{"formula": "(110)-oriented MgLa2Y surface", "sg": "P4mm", "case": "7.8-Å-thick slab", "xc": "SevenNet-0 (machine-learned potential)", "surface formation energy [J/m2]": 0.50}
{"formula": "(001)-oriented CmAs surface", "sg": "Fm-3m", "case": "11.6-Å-thick slab", "xc": "r2SCAN", "density of states within about 0.2 eV of the Fermi energy [states/eV per atom]": 0.077, "spin polarization around the Fermi energy [%]": 90.13, "maximum spin magnetic moment on a single atom [μ_B]": 6.595}
{"formula": "chalcopyrite AgGaSe2", "sg": "I-42d", "case": "Cu substituting for Ag, 1 in 10", "xc": "evGW0@PBEsol", "computed width of the largest electronic gap close to EF [eV]": 0.942, "computed occupied-unoccupied gap [eV]": 0.942, "measured": "undoped AgGaSe2 (I-42d): band gap = 1.83 eV"}
{"formula": "niobium oxytriiodide", "sg": "C2", "case": "molybdenum-on-niobium substitution, on 1 of 6 sublattice sites", "xc": "r²SCAN+rVV10", "a [Å]": 14.57, "unit-cell edge length b [Å]": 3.915, "unit cell dimension c [Å]": 12.60, "average nearest-neighbor distance at the 2-coordinate dopant site [Å]": 1.923, "relative variation of the volume per atom [%]": -0.481}
{"formula": "Al12GeP7As2Sb2", "sg": "P1", "case": "middle pair", "xc": "HSE06", "remark": "doubtful: it includes the strain energy of another functional's geometry", "pair binding energy (negative = bound) [eV]": 0.092}
{"formula": "(110)-oriented ZnInSn surface", "sg": "F-43m", "case": "9.3-Å-thick slab", "xc": "r2SCAN", "⟨dNN⟩ [Å]": 2.828, "extent of the slab's atomic coordinates along the surface normal [Å]": 7.219, "minimum atomic pair distance r_min [Å]": 2.774}
{"formula": "LaPdCd", "sg": "P31m", "case": "neutral Cd vacancy, 27-atom cell, from the pure elements", "xc": "r2SCAN", "formation energy [eV]": 1.51}
{"formula": "Ti5In6", "sg": "C2/m", "case": "tantalum-on-titanium substitution (site 2 of 3), on 1 of 15 sublattice sites", "xc": "HSE06", "density of states within about 0.4 eV of the Fermi energy [states/eV per atom]": 0.478}
{"formula": "iron(III) oxide", "sg": "R-3c", "xc": "WC", "density of states within about 0.2 eV of the Fermi energy [states/eV per atom]": 0.774, "spin polarization around the Fermi energy [%]": -99.46, "maximum spin magnetic moment on a single atom [μ_B]": 0.921, "measured": "ordered moment = 4.9 μB (hematite, for Fe, bulk)"}
{"formula": "A15 Cr3Ir", "case": "cadmium-on-iridium substitution, on 1 of 8 sublattice sites", "xc": "OFR2", "remark": "doubtful: it includes the strain energy of another functional's geometry", "substitution energy [eV]": 2.63}
{"formula": "Ta7Ir", "sg": "Pm-3", "case": "neutral missing tantalum atom (14-fold site), 32-atom host supercell, Ta-rich regime", "xc": "HSE06", "remark": "doubtful: it includes the strain energy of another functional's geometry", "formation energy [eV]": 3.88}
{"formula": "MgAg2SiSSe3", "sg": "Cm", "xc": "SevenNet-0+D3(BJ) (machine-learned potential)", "remark": "without LO-TO splitting", "ω_max(Γ) [cm^-1]": 434}
{"formula": "Pd14InSb", "sg": "P4/mmm", "case": "neutral antisite antimony on the palladium sublattice (site 2 of 5), 32-atom host supercell, chemical potentials taken from the elemental phases", "xc": "HSE06", "remark": "doubtful: it includes the strain energy of another functional's geometry", "formation energy [eV]": -2.27}
{"formula": "cadmium cyanamide", "sg": "R-3m", "case": "chromium-on-cadmium substitution, on 1 of 8 sublattice sites", "xc": "PBEsol+U", "net spin magnetization integrated over the cell [μ_B]": 4.002, "maximum spin magnetic moment on a single atom [μ_B]": 3.804}
{"formula": "HfTi2B4", "sg": "Immm", "case": "zirconium-on-titanium substitution, on 1 of 10 sublattice sites", "xc": "HSE06", "substitution energy [eV]": 0.65}
{"formula": "ZrPd2Cu", "sg": "Pmmn", "xc": "vdW-DF3-opt1", "density of states within about 0.2 eV of the Fermi energy [states/eV per atom]": 0.410}